DFT results

[HSE06 hybrid DFT] tetragonal Sr₂KAsO in P4/mmm: theoretical smallest direct gap = 1.305 eV
[MACE-MPA-0 (machine-learned potential)] cubic Ta-Pt compound Ta₃Pt in Pm3̄n: lowest zone-center optical phonon frequency (negative if imaginary) = 76.22 cm-1
[SCAN] MgScSe2 in R-3m: cell volume per atom = 20.4 A^3/atom
[HSE12] Al3GaO4 in P1, -1.2% uniaxial strain along [001]: theoretical energy band gap = 3.73 eV
[PET-OMAD-S (machine-learned potential)] cubic strontium yttrium selenide SrY₂Se₄ in Fd3̄m: cell volume per atom = 31.3 A^3/atom
[MGGAC] rhombohedral nickel stannate in R3̄, -2.25% axial strain in the [112̄0] direction: largest single-site spin moment (m_max) = 1.730 Bohr magnetons
[r2SCAN meta-GGA] monoclinic cesium sodium indium bromide CsNaIn₂Br₄ in P2/m: conduction-band effective mass = 0.50 mₑ
[r2SCAN0] cubic magnesium tin oxide Mg₃SnO in Pm3̄m: theoretical smallest direct gap = 0.847 eV
[DFT (PBEsol)] rhombohedral scandium copper telluride ScCuTe₂ in R3m (remark: without LO-TO splitting): highest-frequency Γ mode without LO–TO splitting = 261 cm-1
[r2SCAN+D3(BJ)] Se2S in C2, -0.5% biaxial strain in the (010) plane (remark: doubtful: it relaxed to a cell whose proportions differ from the given one's by over 8%): lowest zone-center optical phonon frequency (negative if imaginary) = 110.4 cm-1
[PET-OMat-S (machine-learned potential)] tetragonal Mg-Y-Pt compound Mg₂YPt₂ in I4/mmm (remark: without LO-TO splitting): highest-frequency Γ mode without LO–TO splitting = 348 cm-1
[DD-r2SCANH] rhombohedral Zn₂SiGeSe₆ in R3, +1.5% axial strain in the [0001] direction: theoretical energy band gap = 1.07 eV
[r2SCAN+rVV10] rhombohedral La-Co-Ga compound La₂CoGa in R3m: average vF = 2.234 10⁵ m/s
[HSE06 hybrid DFT] tetragonal Ca-Pt-Li compound CaPtLi₂ in P4/mmm, cell parameters taken from CaPtAu₂: lowest zone-center optical phonon frequency (negative if imaginary) = -79.30 cm-1
[r2SCAN meta-GGA] tetragonal potassium silver vanadium oxide KAg₂VO₄ in I4̄2m (remark: without LO-TO splitting): highest-frequency Γ mode without LO–TO splitting = 788 cm-1
[r2SCAN+D3(BJ)-ATM] rhombohedral VSr₃AsO₈ in R3m: mean clamped-ion dielectric constant = 3.391, direction-averaged n(0) = 1.841, extraordinary minus ordinary refractive index = 0.014
[MACE-MPA-0 (machine-learned potential)] orthorhombic lead silicide Pb₂Si in Imma: cell volume per atom = 32.8 A^3/atom
[r2SCAN meta-GGA] BN in F-43m, -0.5% biaxial strain in the (111) plane: strain energy = 1.151 meV atom⁻¹, average in-plane stress (tensile positive) = -5.551 GPa
[r2SCAN meta-GGA] monoclinic Au₂K₂RbCsP₂ in Pm: hole effective mass (harmonic mean over directions) = 1.896 mₑ, highest Γ-point phonon frequency of the simulation cell = 308.7 cm-1, E_mix (ref. RbKAuP and CsKAuP, both P21/m) = 4.052 meV atom⁻¹
[DFT (PBEsol)] tetragonal Pt-Ni-In compound Pt₂NiIn in P4/mmm: theoretical energy band gap = 0.00 eV
[r2SCAN+rVV10] L12 NiPt₃, strained +2.25% in shear between [110] and [001] (remark: doubtful: the cells may be in different spin or electronic states, so their differences needn't come from the stated change): strain energy = 2.721 meV atom⁻¹
[SevenNet-l3i5 (machine-learned potential)] OsBi2 in Pnnm: K0 = 101 GPa
[PET-OMAD-S (machine-learned potential)] rhombohedral ordered InP₀.₂₅Sb₀.₇₅ in R3m: cell volume per atom = 32.2 A^3/atom
[HSE06 hybrid DFT] BaCu2GeSe4 in I222, +1.5% biaxial strain in the (001) plane, other dimensions held: theoretical smallest direct gap = 1.370 eV, strain energy = 2.879 meV atom⁻¹, average in-plane stress (tensile positive) = 1.131 GPa; vs lab value: unstrained BaCu2GeSe4 (P3121): band gap 1.88 eV (powder)